Calculated properties

ZrTeS4, 2D slab by r2SCAN => electron affinity χ 4.8 eV
In2TeS, 2D slab by PBEsol (remark: doubtful) => electron affinity χ 4.8 eV
In2GaAl2Sb5 (100) surface [I-4m2], 8.9 Å film by MS0 => electron affinity χ 4.0 eV
FrCuAs (110) surface [C2/m], 11.9 Å film by TM => electron affinity χ 3.7 eV
LaAuAsH (11-20) surface [P3m1], 13.0 Å film by r2SCAN => electron affinity χ 3.9 eV
PbSnSTe (110) surface [P21/m], 11.0 Å film by PBEsol => electron affinity χ 3.7 eV
EuHBr (100) surface [P4/nmm], 8.1 Å film by HSE06 => electron affinity χ 1.5 eV
RuNbO4 [P-421m], (100) surface, 9.6 Å film by HSE06 (remark: doubtful) => electron affinity χ 5.9 eV
Cd3Zn2Te5 (100) surface [I-4m2], 4.5 Å film by HISS => electron affinity χ 3.0 eV
Rb2CaZn2Se4 [C2/m], (010) surface, 4.1 Å film by HISS => electron affinity χ 1.8 eV
Hf3ZrS2Se6, 2D slab by HSE06 => electron affinity χ 4.9 eV
BaCu2Te2 (010) surface [Pnma], 6.6 Å film by r2SCAN => electron affinity χ 2.7 eV
ZnAl2Se4 (101) surface [I-42m], 9.7 Å film by vdW-DF2 => electron affinity χ 4.3 eV
ZnTiF6 [R-3], (11-20) surface, 13.3 Å film by LDA => electron affinity χ 6.8 eV
MoInO4 (001) surface [P21/c], 7.3 Å film by PBEsol => electron affinity χ 4.7 eV
BaAl2Te4 (100) surface [P4/nbm], 12.7 Å film by BLYP+D3 => electron affinity χ 2.9 eV
In4AlAs3Sb2 (11-20) surface [R3m], 8.7 Å film by HSE06 => electron affinity χ 3.7 eV
ZrTeHI [R3m], 2D slab, 1 layer by r²SCAN+D3(BJ) (remark: doubtful) => electron affinity χ 2.7 eV
Hg3STe2 [Imm2], (010) surface, 13.4 Å film by r2SCAN => electron affinity χ 4.7 eV
BaIn2Te4 (101) surface [P4/nbm], 5.4 Å film by LDA => electron affinity χ 3.8 eV
CaTlI3, Pb substitutional on Tl (PbTl) in a sheet, 1 in 6 by LDA => electron affinity χ 3.3 eV
Ga3AlPSb3, thin (11-20)-oriented layer, about 8 Å thick (on the ordered crystal's own axes), with As for the outermost Sb by PBEsol => electron affinity χ 4.0 eV
MgCN2 (11-20) surface [P63/mmc], 6.5 Å film by WC => electron affinity χ 2.1 eV
AlSb (110) surface [P42/mnm], 13.3 Å film by SOGGA => electron affinity χ 4.2 eV; vs expt.: AlSb (F-43m): electron affinity 3.6 eV ((110) face, photoelectric threshold minus the band gap)